Compound	Symmetry	expt.	Theory	Remark	Calculated band-gap energy [eV]
BiAsO3	P213	-	G0W0 with spin-orbit coupling	-	4.5
Ge4Se3S	R3m	GeS0.25Se0.75 (alloy, Pnma): band gap = 1.27 eV (nanostructure, diffuse reflectance)	DFT-HSE06	-	0.5
Li2HfWN4	Pc	-	DD-r2SCANH with spin-orbit coupling	-	3.1
Mo3Tc4RuAl2	P4/mmm	-	DFT-PBEsol	-	0.0
Sr4Zn4Sn18Ge	I-43m	-	DFT-r2SCAN	-	0.1
Li2TaNbO6	R3	-	DFT-HSE06	-	5.2
AgHgBeInTe4	I-4	-	evGW0	-	1.2
HfO₃Pb	Pbam	band gap = 3.4 eV (perovskite, optical measurement)	DFT-HSE06	-	3.8
ordered Sn₀.₅Ge₀.₁₂₅Si₀.₃₇₅	P4̄3m	-	DFT-HSE06	-	0.6
Be₃N₁₀Si₅Zn₂	Pc	-	DFT-HSE06	-	6.2
AsGa₂LiSe₂	I4̄m2	-	DD-RSH-CAM with spin-orbit coupling	-	2.1
BaTb2S4	Pnma	-	DFT-HSE06	4f levels left out	2.6
TiNbVO6	Cm	-	DFT-HSE06	-	2.1
BCu₃K₄O₅	P2₁/m	-	r2SCAN+U	-	2.3
Cu₂F₃NaS₂Si	P2	-	DFT-HSE06	-	2.1
Ca3Al2Ge3O12	Ia-3d	optical gap = 6.0 eV (garnet, approximate, absorption edge near 210 nm, diffuse reflectance)	DFT-r2SCAN	-	4.5
YVO4	I41/amd	band gap = 3.8 eV	DD-RSH-CAM with spin-orbit coupling	-	6.1
F₃MgO₃SnV	P2₁	-	DFT-HSE06	-	2.9
AsGdO	Imm2	-	DFT-HSE06	-	0.0
BiCs₂Sb	P2₁/c	-	DFT-HSE06	-	0.9
Be₂N₄SiW	R3m	-	DFT-HSE06	-	1.5
Mg₂Si	R3̄	Mg2Si (antifluorite, Fm-3m): band gap = 0.77 eV (0 K, indirect)	DFT-r2SCAN	-	0.0
As₂S	Cmcm	-	DFT-HSE06	-	0.7
SbTeI	Pnma	SbTeI (phase not stated): optical gap = 1.28 eV (in the basal plane, E perpendicular to c)	HSE06 with spin-orbit coupling	-	1.2